Task: estimate the DD-RSH-CAM result for ramsdellite-type titania (+2.4% biaxial strain in the (100) plane, other dimensions held).
Answer: theoretical band gap 5.12 eV
As measured, unstrained TiO2 (phase not stated) has a band gap of 3.0 eV (298 K).

Task: estimate the r2SCAN result for tetragonal InRbTe2 (I4/mcm, no. 140).
Answer: theoretical band gap 1.48 eV

Task: estimate the HSE12s result for LiAl2NbO6 (R3).
Answer: theoretical band gap 5.45 eV

Q: What does DD-PBE0 give for chalcopyrite copper gallium telluride (+3% uniaxial strain along [110], other dimensions held)?
A: The theoretical band gap is 0.72 eV.
When unstrained CuGaTe2 (I-42d) is measured, the band gap is 1.24 eV (at about 300 K).

Q: What does r2SCAN50 give for hexagonal AuAgCs2Te2 (P-6m2, no. 187) (+1% uniaxial strain along [0001], other dimensions held)?
A: The theoretical band gap is 2.64 eV.

Q: What does PBEsol give for tetragonal MgCd3Se4 (I-42m, no. 121)?
A: The theoretical band gap is 0.99 eV.

Q: What does r2SCAN+SOC give for Ga2AlN2As (P3m1) (at 4 GPa)?
A: The theoretical band gap is 0.00 eV.

Task: estimate the HSE06 result for alpha-MgH2 (P42/mnm) (at 3 GPa).
Answer: theoretical band gap 4.97 eV

Task: estimate the LDA result for orthorhombic AlIrCoTi (Pmmm, no. 47).
Answer: theoretical band gap 0.00 eV

Task: estimate the LAK result for Zn2SSe (P-4m2) (+0.8% biaxial strain in the (001) plane).
Answer: theoretical band gap 2.45 eV

Task: estimate the HSE06 result for h-boron nitride (P63/mmc, no. 194) (at 4 GPa) (remark: doubtful: the step to a band edge, which was taken from another method's bands, may not hold here).
Answer: theoretical band gap 5.44 eV
In experiments on BN (hexagonal, P63/mmc) at ambient pressure, the band gap is 5.8 eV (direct).

Q: What does B3PW91 give for tetragonal Sr2SSe (P4/mmm, no. 123)?
A: The theoretical band gap is 3.66 eV.